crystal & symmetry & system & functional & remark & result & measured \\
\hline
Ni2Ga3 & P-3m1 & - & SCAN & - & D(E) averaged from about 0.2 eV below to about 0.2 eV above E$_F$ 0.246 states/eV per atom & - \\
ordered Sn$_{1.5}$Ge$_{0.5}$SiN$_4$ & Pm & - & SevenNet-0 (machine-learned potential) & - & bulk modulus B$_0$ 137 GPa & - \\
ordered Sn$_{0.125}$Si$_{0.875}$C & R3m & +3.6% shear deformation between [0001] and [1$\bar{1}$00] & SevenNet-0+D3(BJ) (machine-learned potential) & - & strain energy 4.326 meV/atom; shearing stress (τ) 3.504 GPa & - \\
Sn2STe & Pm & +1.5% biaxial strain in the (010) plane & PET-OMAD-S (machine-learned potential) & - & V/N 29.6 Å³ per atom & - \\
B2 MnHg & - & - & DFT-PBEsol & not the ground state & V/N 17.1 Å³ per atom & volume 18.21 Å³/atom (diffraction) \\
LiRh & P-6m2 & -2% biaxial strain in the (0001) plane & DFT-PBEsol & - & out-of-plane strain ε$_⊥$ for the (0001) orientation 0.552 % & - \\
ordered Zr$_{1.5}$Ti$_{0.5}$NbN$_3$ & Pm & - & PET-OMAD-S (machine-learned potential) & - & wavenumber of the lowest-lying optical phonon at the Brillouin zone centre (negative if imaginary) 135.2 cm⁻¹ & - \\
Al2Ir & I4/mcm & on the lattice of Al2Cu & TPSS & - & D(E) averaged from about 0.4 eV below to about 0.4 eV above E$_F$ 0.631 states/eV per atom; near-E$_F$ spin polarization -4.03 %; largest on-site spin moment 0.252 Bohr magnetons & - \\
zinc-blende GaN & F-43m & - & PET-OMat-S+D3(BJ) (machine-learned potential) & without LO-TO splitting & highest Γ-point phonon frequency 529 cm⁻¹ & highest zone-centre phonon 552 cm⁻¹ \\
ordered W$_{0.5}$Mo$_{0.5}$S$_2$ & - & two-dimensional (2D) nanosheet, biaxial in-plane strain ε = +4% & DFT-PBEsol & without LO-TO splitting & highest Γ-point phonon frequency 439 cm⁻¹ & - \\
rutile titania & - & (100)-plane biaxial strain: -1.5% & DFT-PBE & without LO-TO splitting & highest Γ-point phonon frequency 780 cm⁻¹ & unstrained TiO2 (rutile, P42/mnm): highest zone-centre phonon 826.6 cm⁻¹ (B2g mode, Raman scattering) \\
Cu2FeSnSe4 & I-42m & - & DFT (LDA) & - & net magnetization 0.44 Bohr magnetons per atom & - \\
Sr2BiNbTe6 & P-3m1 & - & MACE-MPA-0 (machine-learned potential) & - & formation energy -0.65 eV/atom & - \\
zinc-blende CdTe & F-43m & +1.2% biaxial strain in the (001) plane & DFT-PBE & - & wavenumber of the lowest-lying optical phonon at the Brillouin zone centre (negative if imaginary) 127.8 cm⁻¹ & - \\
ordered InTe$_{0.25}$Se$_{0.25}$S$_{0.5}$ & P3m1 & - & DFT (LDA) & without LO-TO splitting & highest Γ-point phonon frequency 270 cm⁻¹ & - \\
beta-lead difluoride & - & - & RPBE & - & wavenumber of the lowest-lying optical phonon at the Brillouin zone centre (negative if imaginary) 77.03 cm⁻¹; mean electronic dielectric constant ε$_∞$ 3.158; zero-frequency electronic refractive index (directional average) 1.777; birefringence Δn (n$_e$ − n$_o$) 0.000 & electronic permittivity 2.9 (fluorite, approximate value), refractive index 1.7611 (at 632.8 nm, 293 K, prism refractometer) \\